DFT results

crystal  space group  measured  functional  remark  result
wakefieldite (O4VY)  -  a = 7.123, c = 6.291 Å (zircon)  r2SCAN+D4  -  a-axis lattice constant 7.109 Å; lattice parameter c 6.276 Å
B2 AgSc  Pm-3m  a = 3.412 Å (diffraction)  LAK  -  a-axis lattice constant 3.482 Å
B6Sr  Pm-3m  a = 4.193 Å  optB88-vdW  -  a-axis lattice constant 4.189 Å
Al3Pd2Sm  P6/mmm  a = 5.397, c = 4.199 Å (single crystal, 20 K, single-crystal neutron diffraction)  DFT-r2SCAN  -  a-axis lattice constant 5.409 Å; lattice parameter c 4.213 Å
rock-salt ClNa  Fm-3m  a = 5.64 Å (298 K)  DFT-PBEsol  -  a-axis lattice constant 5.606 Å
NaO6Si2V pyroxene  -  a = 9.634, b = 8.741, c = 5.296 Å (on the paper's own axes)  optB86b-vdW  -  a-axis lattice constant 9.740 Å; lattice constant b 8.731 Å; lattice parameter c 5.265 Å; lattice parameter β 106.68 deg
NaCl-type NNd  -  a = 5.132 Å (B1)  DFT-HSE06  -  a-axis lattice constant 5.145 Å
Ag3PO4  P-43n  a = 6.004 Å (cubic, X-ray diffraction)  MS2  -  a-axis lattice constant 6.007 Å
rhombohedral Bi2Te3  R-3m  a = 4.383, c = 30.487 Å (hexagonal)  r2SCANh  -  a-axis lattice constant 4.400 Å; lattice parameter c 32.513 Å
Ag2GeIn2Se6  Cc  a = 12.692, b = 7.492, c = 12.644 Å (on the paper's own axes)  DFT-PBE  -  a-axis lattice constant 13.034 Å; lattice constant b 7.687 Å; lattice parameter c 12.952 Å; lattice parameter β 109.40 deg
Cu2Sb  P4/nmm  a = 4, c = 6.092 Å (tetragonal)  r2SCAN+D3  -  a-axis lattice constant 3.959 Å; lattice parameter c 6.023 Å
In4Te3  Pnnm  a = 12.749 Å (single crystal, single-crystal X-ray diffraction, on the paper's own axes)  AM05  -  a-axis lattice constant 12.750 Å; lattice constant b 15.514 Å; lattice parameter c 4.476 Å
TlBiS2  R-3m  a = 4.15 Å (rhombohedral, hexagonal axes)  PBE0  -  a-axis lattice constant 4.117 Å; lattice parameter c 22.341 Å
marcasite P2Ru  -  a = 5.117, b = 5.891, c = 2.871 Å (diffraction, on the paper's own axes)  rVV10  -  a-axis lattice constant 5.181 Å; lattice constant b 5.981 Å; lattice parameter c 2.943 Å
NaP2S6Sm  P21/c  -  B3LYP  -  a-axis lattice constant 12.254 Å; lattice constant b 7.434 Å; lattice parameter c 11.334 Å; lattice parameter β 110.73 deg
MoPt2-type Pt2V  -  a = 2.724, b = 8.302 Å (X-ray powder diffraction, on the paper's own axes)  DFT-r2SCAN  -  a-axis lattice constant 2.731 Å; lattice constant b 3.824 Å
BFe14Y2  P42/mnm  a = 8.757, c = 12.026 Å (tetragonal)  r2SCAN0  -  a-axis lattice constant 8.866 Å; lattice parameter c 12.240 Å
F4Sn  I4/mmm  a = 4.044 Å (powder, Guinier-de Wolff X-ray diffraction)  OFR2  -  a-axis lattice constant 4.083 Å; lattice parameter c 7.832 Å
Li2WO4  R-3  a = 14.376, c = 9.616 Å (powder X-ray diffraction)  r2SCAN+D3  -  a-axis lattice constant 14.243 Å; lattice parameter c 9.506 Å
Cl3Er  C2/m  -  revPBE  it relaxed far from the starting structure  a-axis lattice constant 7.007 Å; lattice constant b 12.139 Å; lattice parameter c 8.770 Å; lattice parameter β 105.49 deg
Al2Fe3O12Si3  Ia-3d  a = 11.526 Å (almandine)  r2SCAN+D4  -  a-axis lattice constant 11.484 Å
delta-AuSn  P63/mmc  a = 4.322, c = 5.523 Å (hP4)  r2SCANh  -  a-axis lattice constant 4.354 Å; lattice parameter c 5.594 Å
α-CCuNS  -  a = 6.662, b = 10.994, c = 7.224 Å (diffraction, on the paper's own axes)  r2SCAN+D4  -  a-axis lattice constant 6.531 Å; lattice constant b 10.952 Å; lattice parameter c 7.085 Å
F3MgNa  Pnma  a = 5.487, b = 7.664, c = 5.358 Å (275 K, diffraction, on the paper's own axes)  vdW-DF-cx  -  a-axis lattice constant 5.543 Å; lattice constant b 7.728 Å; lattice parameter c 5.397 Å
Se4Sn2Sr  Fdd2  a = 21.892, b = 21.893, c = 13.547 Å (293 K, diffraction, on the paper's own axes)  DFT-HSE06  it relaxed far from the starting structure  a-axis lattice constant 21.399 Å; lattice constant b 21.271 Å; lattice parameter c 15.488 Å
C15 Bi2Cs  -  a = 9.76 Å (C15 Cu2Mg type)  LAK  -  a-axis lattice constant 10.022 Å
Rh2SnTi  I4/mmm  -  DFT-r2SCAN  -  a-axis lattice constant 4.124 Å; lattice parameter c 7.315 Å
ilmenite-type NiO3Ti  -  a = 5.031, c = 13.788 Å (ilmenite, 298 K)  HSE06+D3  D3 may have made this false  a-axis lattice constant 4.995 Å; lattice parameter c 13.662 Å
AuI  P42/ncm  a = 4.35 Å (AuI type, tetragonal)  RPBE  it relaxed far from the starting structure  a-axis lattice constant 5.693 Å; lattice parameter c 14.265 Å
B33 NiZr  Cmcm  a = 3.268, b = 9.937, c = 4.101 Å (diffraction, on the paper's own axes)  RPBE  -  a-axis lattice constant 3.323 Å; lattice constant b 10.074 Å; lattice parameter c 4.108 Å
mullite-type BiMn2O5  -  a = 7.53, b = 8.528, c = 5.754 Å (orthorhombic Pbam, phase P1 (magnetic ground state), 10 K, synchrotron powder XRD, on the paper's own axes)  rev-vdW-DF2  -  a-axis lattice constant 7.491 Å; lattice constant b 8.595 Å; lattice parameter c 5.732 Å
antigorite m = 17 (H62Mg48O147Si34)  -  -  PBE+D3  it relaxed far from the starting structure  a-axis lattice constant 7.226 Å; lattice constant b 9.268 Å; lattice parameter c 43.540 Å; lattice parameter β 90.98 deg